1. NbAlW10 (space group P-1): DFT (r2SCAN) mass density 17.00 g/cm3, mean nearest-neighbor separation 2.714 Å, a 5.253 Å, unit-cell edge length b 6.331 Å, unit-cell edge length c 6.915 Å, average distance from the Al site to its 8 nearest neighbors 2.776 Å
2. SiCN2 (space group Pmn21): DFT (PBEsol) theoretical band gap Eg 1.37 eV
3. antimony orthophosphate (SbPO4) (space group Cmcm): SevenNet-l3i5 (machine-learned potential) (remark: without LO-TO splitting) highest Γ-point phonon frequency 980 cm^-1 [experiment: SbPO4 (monoclinic layered, P21/m): highest zone-centre phonon 1053 cm⁻¹ (powder, 300 K, Raman scattering)]
4. La2SnSe (space group R-3m): optB88-vdW E_f -1.39 eV atom⁻¹
5. Mg4InNbO8 (space group F-43m): TPSSh theoretical smallest direct gap 4.150 eV
6. carborundum (SiC) (space group Imm2), ε_biax = +1.6% in the (100) plane, all other strains zero: WC theoretical band gap Eg 0.48 eV [experiment: unstrained SiC (phase not stated): band gap 2.3 eV (298 K, one of two polymorphs)]
7. BeHgCdS3 (space group Imm2): DFT (r2SCAN) volume per atom 21.4 A^3/atom
8. Na3Sr3AsSb2 (space group P-62m), at a pressure of 6 GPa: DFT (PBEsol) (remark: doubtful) direction-averaged optical dielectric constant 9.405, directionally averaged long-wavelength refractive index 3.067
9. BaCuSn (space group P63/mmc): MACE-MPA-0 (machine-learned potential) E_f -0.37 eV atom⁻¹
10. ordered In0.5Ga0.25Al0.25Sb0.75As0.25 (space group P1), -1% (001) biaxial strain: DFT (PBEsol) (remark: without LO-TO splitting) highest Γ-point phonon frequency 331 cm^-1
11. SrBeSbH (space group P3m1), uniaxially strained by -3% along [0001]: DFT-LDA (remark: without LO-TO splitting) highest Γ-point phonon frequency 1506 cm^-1
12. Nb2VSi2 (space group P4/mbm): AM05+SOC (remark: doubtful: it includes the strain energy of another functional's geometry) E_f -0.69 eV atom⁻¹
13. Bi2Te5 (space group Fdd2): PBE0-1/3 theoretical band gap Eg 1.54 eV
14. aluminium diboride (AlB2) (space group P6/mmm): DFT-LDA DOS near EF (about ±0.2 eV) 0.121 states/eV per atom, modulus of rigidity (Hill average) 146.7 GPa, isotropic Young's modulus in the Voigt–Reuss–Hill (VRH) scheme 353.6 GPa, elastic stiffness constant C11 605.3 GPa, elastic stiffness constant C12 90.39 GPa, elastic stiffness constant C13 6.28 GPa [experiment: Young's modulus 500 GPa (platelet)]
15. Li5Pt (space group P-62m): MACE-MPA-0 (machine-learned potential) E_f -0.28 eV atom⁻¹
16. Ag2ZnBr4 (space group I-4): optB88-vdW volume per atom 29.3 A^3/atom
17. ordered Hf0.25Zr0.5Ti0.25O2 (space group Pm), at a pressure of 1.5 GPa: HSE06+BSE binding energy of the lowest zero-momentum exciton 1.348 eV, energy of the lowest optically active exciton 3.980 eV, BSE refractive index at 589 nm 1.913
18. TiVW (space group P3m1): DFT (PBEsol) bulk modulus B 202 GPa
19. In4BAs2PSb2 (space group Cm), -0.8% (001) biaxial strain: DFT (PBEsol) (remark: without LO-TO splitting) highest Γ-point phonon frequency 577 cm^-1
20. ordered In0.5Al0.25Ga0.25Se (space group P1): DFT (r2SCAN) harmonic mean of the directional hole effective masses 0.508 m_e, maximum zone-centre vibrational frequency of the computational cell 376.4 cm^-1, energy of mixing ΔE_mix (reference states: InAlSe2 and InGaSe2, both in space group Cc) 2.065 meV atom⁻¹
21. Ba2PdCu (space group Amm2): DFT (PBEsol) volume per atom 29.6 A^3/atom
22. LiZrPdAl (space group F-43m): DFT (PBEsol) (remark: without LO-TO splitting) highest Γ-point phonon frequency 411 cm^-1
23. ordered Sn0.25Si0.25Ge0.5 (space group P3m1), uniaxially strained by +1.5% along [1-100]: GFN1-xTB (tight binding) volume per atom 25.7 A^3/atom
24. BaMg2S3 (space group P-3m1): DD-PBE0 theoretical smallest direct gap 3.245 eV
25. ScBi2S4Br (space group C2/m): DFT-LDA (remark: doubtful: it includes the strain energy of another functional's geometry) E_f -1.05 eV atom⁻¹
26. BaPdBi2 (space group Cmcm): DFT (r2SCAN) Debye temperature from elastic wave velocities 157.3 K
27. NiSnSeS2 (space group C2/m): rVV10 (remark: without LO-TO splitting) highest Γ-point phonon frequency 356 cm^-1
28. Sr2Zn2In2CdGa3 (space group C2): DFT (r2SCAN) E_f -0.39 eV atom⁻¹
29. HfNiGe (space group Pnma): DFT (r2SCAN) mass density 11.38 g/cm3, mean nearest-neighbor separation 2.502 Å, a 6.482 Å, unit-cell edge length b 3.844 Å, unit-cell edge length c 7.260 Å, average distance from the Hf site to its 11 nearest neighbors 2.853 Å [experiment: a = 6.5, b = 3.81, c = 7.29 Å (quoted from experiment, on the paper's own axes)]
30. Hf2TiC2 (space group R-3m): DFT (PBEsol) bulk modulus B 167 GPa
31. ordered Ta0.5Nb0.5WMo4 (space group P-1), +2.4% (100) biaxial strain: MACE-MPA-0 (machine-learned potential) lowest zone-center optical phonon frequency (negative if imaginary) 106.8 cm^-1
32. CsYW2O8 (space group P-3m1): SG4 direction-averaged optical dielectric constant 2.768, directionally averaged long-wavelength refractive index 1.664, optical birefringence (extraordinary minus ordinary) -0.046